We ran r²SCAN on the titanium iron sulfide Ti2Fe3S4 in Cm, no. 8 (remark: doubtful) and found that its density ρ is 4.600 g cm⁻³, its average nearest-neighbor distance ⟨d_NN⟩ is 2.369 Å, its a-axis length is 12.78 Å, its length of lattice vector b is 3.388 Å, its unit-cell parameter c is 9.008 Å and its β (conventional cell) is 133.5 °.
When Ta3Mo in Immm is calculated with PBEsol, the atomic volume is 17 Å^3/atom.
When the yttrium rhodium hydride YRhH6 in R-3m, no. 166 is calculated with GAM, the enthalpy of formation is -0.1 eV per atom.
We ran optB88-vdW on BaGeS2 in Pm, no. 6 and found that its conduction-band effective mass is 0.94 m_0.
When the Ti-Ta compound TiTa4 in R-3m, no. 166 is calculated with PET-OMat-S (machine-learned potential), the enthalpy of formation is 0.0 eV per atom.
We ran BLYP on the Ir-Co-Ni compound Ir2CoNi in C2/m, no. 12 ([100] axis strained uniaxially by +0.75%) and found that its net magnetic moment μ is 0.6 Bohr magnetons per atom.
We ran HSE06 on the Mo-Sn compound MoSn2 in I4/mcm, no. 140 and found that its atomic volume is 20 Å^3/atom.
When Ga4PBiSb2 in R3m, no. 160 is calculated with PET-MAD-S 1.6 (machine-learned potential), the VRH shear modulus G is 31.41 GPa, the Young's modulus (Voigt–Reuss–Hill average) is 78.16 GPa, the stiffness matrix element C11 is 95.53 GPa, the stiffness matrix element C12 is 30.00 GPa, the stiffness matrix element C13 is 24.80 GPa and the stiffness matrix element C33 is 108.8 GPa.
When 1T-palladium diselenide is calculated with rev-vdW-DF2, the DOS within ~0.4 eV of E_F is 0.400 states/eV per atom.
When InGaAl2P4 in P-4m2 is calculated with PBEsol, the θ_D from the mean sound velocity is 417.4 K.
When Ga3Al2AsSb4 in Imm2, no. 44 is calculated with PBEsol, the v_t (polycrystal) is 2.529 km s⁻¹ and the θ_D from the mean sound velocity is 277.2 K.
When Ag2La2ON3 in Pm, no. 6 is calculated with r²SCAN, the DOS within ~0.2 eV of E_F is 0.415 states/eV per atom, the VRH shear modulus G is 47.91 GPa, the Young's modulus (Voigt–Reuss–Hill average) is 122.5 GPa, the Poisson's ratio (Voigt–Reuss–Hill average) is 0.278, the polycrystalline longitudinal elastic wave velocity v_l is 4.538 km s⁻¹ and the v_t (polycrystal) is 2.515 km s⁻¹.
We ran PBEsol on Ga2SiSe in I-42d, no. 122 and found that its hole effective mass (harmonic mean over directions) is 0.167 m_0, its VRH shear modulus G is 33.28 GPa, its Young's modulus (Voigt–Reuss–Hill average) is 84.94 GPa, its stiffness matrix element C11 is 92.36 GPa and its stiffness matrix element C12 is 50.42 GPa.
We ran LDA on the V-Cr-Ni compound VCrNi8 in P4/m, no. 83 and found that its enthalpy of formation is -0.1 eV per atom.
When the Co-Zn compound CoZn2 in P-3m1, no. 164 is calculated with r²SCAN, the atomic volume is 13 Å^3/atom.
Experiment gives BaO (Fm-3m) a thermal conductivity of 3 W/(m K) (300 K, experimental value quoted from Landolt-Börnstein). When NiAs-type baria is calculated with r²SCAN (remark: doubtful: two programs disagree under PBEsol), the c-axis lattice thermal conductivity at room temperature is 5.265 W/mK.
We ran PBEsol on KBiSSe in R3m and found that its enthalpy of formation is -0.8 eV per atom.
We ran PBEsol on the barium copper phosphide BaCuP in P-6m2, no. 187 and found that its VRH shear modulus G is 40.73 GPa, its Young's modulus (Voigt–Reuss–Hill average) is 101.5 GPa, its stiffness matrix element C11 is 131.3 GPa, its stiffness matrix element C12 is 40.18 GPa, its stiffness matrix element C13 is 36.20 GPa and its stiffness matrix element C33 is 113.3 GPa.
When NiAsTe in Pmn21 is calculated with HSE06, the enthalpy of formation is -0.2 eV per atom.
We ran r²SCAN on the calcium cadmium phosphide Ca3Cd2P4 in C2/m, no. 12 and found that its lowest Γ-point phonon frequency excluding acoustic modes (imaginary reported as negative) is 75.76 cm⁻¹.
When the hafnium niobium ruthenium nitride HfNb3Ru2N6 in P3m1, no. 156 is calculated with PBEsol, the atomic volume is 11 Å^3/atom.
When Mg2HgSTe2 in Imm2, no. 44 is calculated with PBEsol (remark: doubtful), the ε_∞ (isotropic average) is 7.203 and the orientationally averaged refractive index in the long-wavelength limit is 2.684.
We ran HSEsol+SOC on the Ba-Au-Cu compound Ba2AuCu in Amm2, no. 38 and found that its computed E_g is 0.0 eV.
We ran OFR2 on Sc4Te5Se in C2, no. 5 and found that its enthalpy of formation is -1.4 eV per atom.
We ran PET-MAD-S 1.6 (machine-learned potential) on Nb3Mo5 in P4mm and found that its VRH shear modulus G is 69.64 GPa, its Young's modulus (Voigt–Reuss–Hill average) is 181.8 GPa, its stiffness matrix element C11 is 286.4 GPa, its stiffness matrix element C12 is 95.42 GPa, its stiffness matrix element C13 is 92.15 GPa and its stiffness matrix element C33 is 269.9 GPa.
We ran PBEsol on Pb4SnSe3Te2 in R3m and found that its enthalpy of formation is -0.4 eV per atom.
We ran PBEsol on BaRuRhP2 in I-4m2 and found that its DOS within ~0.2 eV of E_F is 0.389 states/eV per atom, its VRH shear modulus G is 56.60 GPa, its Young's modulus (Voigt–Reuss–Hill average) is 143.1 GPa, its stiffness matrix element C11 is 226.1 GPa, its stiffness matrix element C12 is 91.04 GPa and its stiffness matrix element C13 is 53.14 GPa.
When the gallium aluminum arsenide GaAl2As3 in P3m1, no. 156 (+1.6% biaxial strain parallel to (11-20)) is calculated with PBEsol, the strain energy per atom is 5.280 meV/atom and the mean in-plane stress σ_∥ (positive = tensile) is 2.305 GPa.
When In6Sb2Se3S in Amm2, no. 38 is calculated with AM05, the DOS within ~0.4 eV of E_F is 0.333 states/eV per atom.
We ran LDA on delafossite LaCuO2 in R-3m (+1% uniaxial strain along [11-20]) and found that its strain energy per atom is 0.674 meV/atom and its σ_uniaxial (tensile > 0) is 1.255 GPa.
When Ca2InO3F in P4/nmm, no. 129 is calculated with vdW-DF3-opt1, the atomic volume is 14 Å^3/atom.
We ran r²SCAN on the In-Au-Pd compound In2Au2Pd in P-3m1, no. 164 and found that its computed E_g is 0.0 eV.